tetragonal zircon BiVO4 [I41/amd], +4.5% uniaxial strain along [001], other dimensions held | WC | computed electronic band gap: 2.55 eV
FeSi2 [P4/mmm], -0.8% biaxial strain in the (001) plane | hybrid DFT (HSE06) | cell volume per atom: 11.9 A^3/atom; vs experimental value: unstrained FeSi2 (P4/mmm): volume 12.88 Å³/atom (diffraction)
6H-silicon carbide [#186], biaxially strained by +1.6% in the (0001) plane | PET-OMat-S (machine-learned potential) | cell volume per atom: 10.8 A^3/atom; vs experimental value: unstrained SiC (6-layer polytype, P63mc): volume 10.36 Å³/atom (diffraction)
monoclinic HgLi2SiS2Se2 [#5] | hybrid DFT (HSE06) | formation enthalpy: -0.90 eV/atom
orthorhombic PtPd3Mg4Ca2 [#38] | r²SCAN+SOC (remark: doubtful: it includes the strain energy of another functional's geometry) | formation enthalpy: -0.63 eV/atom
orthorhombic InLaSe2 [#38] | PET-OMAD-S (machine-learned potential) (remark: without LO-TO splitting) | highest phonon wavenumber at q = 0 (without LO–TO splitting): 175 cm-1
monoclinic Au2BaAs2 [#11] | DFT-PBEsol | bulk elastic modulus: 82 GPa
tetragonal MgCs2I2Cl2 [#139] | r²SCAN+D3(BJ) | cell volume per atom: 36.4 A^3/atom
monoclinic Na2H2ClF3 [#6], biaxially strained by +4.5% in the (001) plane | DFT-PBEsol | lowest optical-branch frequency at the BZ center (negative for an imaginary mode): 55.20 cm-1
MgZnSeTe [I212121], at 8 GPa | DFT-PBEsol | cell volume per atom: 24.0 A^3/atom
double perovskite YBa2SbO6 | WC | formation enthalpy: -2.82 eV/atom
orthorhombic germanium(IV) sulfide [#58] | DFT-PBEsol | cell volume per atom: 20.5 A^3/atom; vs experimental value: GeS2 (I-42d): volume 22.88 Å³/atom (diffraction)
Mo2RhCu [Pmmm] | DFT-PBEsol (remark: without LO-TO splitting) | highest phonon wavenumber at q = 0 (without LO–TO splitting): 240 cm-1
Ga2Al3N5 [Imm2], at 20 GPa | DFT-PBEsol | cell volume per atom: 9.9 A^3/atom
BaSrPd2Si2Ge4 [Amm2] | SevenNet-0 (machine-learned potential) | bulk elastic modulus: 74 GPa
trigonal ZnNiBaBr6 [#149] | hybrid DFT (HSE06) | computed electronic band gap: 3.67 eV